{"formula": "ordered Ba₀.₇₅Sr₀.₂₅InN", "sg": "I4mm", "xc": "PBEsol", "bulk modulus B [GPa]": 55}
{"formula": "ordered Cd₀.₆Zn₀.₄Se₀.₄Te₀.₆", "sg": "Imm2", "xc": "r2SCAN", "average electron effective mass [mₑ]": 0.10}
{"formula": "IrB", "sg": "P6₃/mmc", "xc": "r²SCAN+rVV10", "D(E) averaged from about 0.2 eV below to about 0.2 eV above E_F [states/eV per atom]": 0.139}
{"formula": "Ca₂CuSi", "sg": "Amm2", "case": "in the unit cell of Ca₂IrSi", "xc": "r2SCAN", "D(E) averaged from about 0.2 eV below to about 0.2 eV above E_F [states/eV per atom]": 0.625, "average Fermi velocity [10⁵ m/s]": 3.625, "intraband plasma frequency ω_p (isotropic average) [eV]": 3.320, "mean ρ_0 × λ over crystal directions [10⁻¹⁶ Ω m²]": 20.13}
{"formula": "BaS₃", "sg": "Aea2", "case": "ε_[010] = +2.4%, uniaxial", "xc": "PBEsol", "remark": "without LO-TO splitting", "ω_max(Γ) [cm-1]": 470}
{"formula": "MoZn2Al", "sg": "P4/mmm", "case": "+1.5% shear strain between [100] and [001]", "xc": "OFR2", "calculated bandgap [eV]": 0.0}
{"formula": "AgHg₂InSe₂S₂", "sg": "Cm", "xc": "TPSS", "remark": "doubtful: it includes the strain energy of another functional's geometry", "energy of mixing ΔE_mix (reference states: AgHg₂InS₄ and AgHg₂InSe₄, both in space group Cm) [meV atom⁻¹]": 8.876}
{"formula": "ordered TaGe₀.₂₅Si₁.₇₅", "sg": "Pmm2", "xc": "SevenNet-l3i5 (machine-learned potential)", "lowest optical phonon frequency at Γ (imaginary shown as negative) [cm-1]": 103.1}
{"formula": "MnVCo₆Ga₄", "sg": "C2/m", "xc": "PBEsol", "energy of mixing ΔE_mix (reference states: MnCo₃Ga₂ and VCo₃Ga₂, both in space group Cmmm) [meV atom⁻¹]": -14.48, "Hill-averaged Poisson ratio": 0.322, "v_L (polycrystal) [km/s]": 5.976, "transverse sound velocity v_t of the polycrystalline aggregate [km/s]": 3.062, "Debye temperature from elastic wave velocities [K]": 453.4}
{"formula": "Ba₃MgO", "sg": "Pm3̄m", "xc": "LDA", "ΔE_f [eV/atom]": -1.2}
{"formula": "beta-Ga2Se3", "sg": "Cc", "xc": "PET-OMat-S (machine-learned potential)", "volume per atom [Å3/atom]": 26, "measured": "volume 24.56 Å³/atom (diffraction)"}
{"formula": "PtNi₃", "sg": "R3̄m", "xc": "HSE12s", "remark": "doubtful: the cell isn't fully relaxed", "D(E) averaged from about 0.2 eV below to about 0.2 eV above E_F [states/eV per atom]": 0.240, "spin polarisation of the electronic states near the Fermi level [%]": 4.20, "largest atomic spin magnetic moment [μB]": 1.265}